We ran DFT-LDA on Sc3InN4 [Pm-3m] and found that its lattice parameter a is 4.487 angstrom, its crystal density is 5.620 g/cm³ and its mean nearest-neighbour (NN) spacing is 2.243 angstrom.

When Fe5Ir7B3 [Pmma] is calculated with DFT (PBE), the lattice parameter a is 11.25 angstrom, the unit cell dimension b is 2.810 angstrom and the c-axis length is 11.70 angstrom.

We ran DFT (PBE) on VO2 [Pmc21] ((001) in-plane biaxial strain of +4.5%) (remark: not the ground state) and found that its lattice parameter a is 3.121 angstrom, its unit cell dimension b is 4.464 angstrom, its c-axis length is 9.754 angstrom, its crystal density is 4.054 g/cm³, its mean nearest-neighbour (NN) spacing is 1.845 angstrom and its distance from vanadium to the closest atom in its first coordination shell is 1.790 angstrom. When unstrained VO2 (P21/c) is measured, the density is 4.65 g/cm³ (specific gravity).

When α-CsSO2F [Pnma] ((001) in-plane biaxial strain of -3%) is calculated with DFT (PBEsol), the lattice parameter a is 8.600 angstrom, the unit cell dimension b is 6.129 angstrom, the c-axis length is 8.033 angstrom, the crystal density is 3.388 g/cm³, the mean nearest-neighbour (NN) spacing is 1.845 angstrom and the distance from fluorine to the closest atom in its first coordination shell is 1.752 angstrom. When CsSO2F (Pnma) is measured, a = 7.91, b = 6.661, c = 7.989 Å (powder, on the paper's own axes).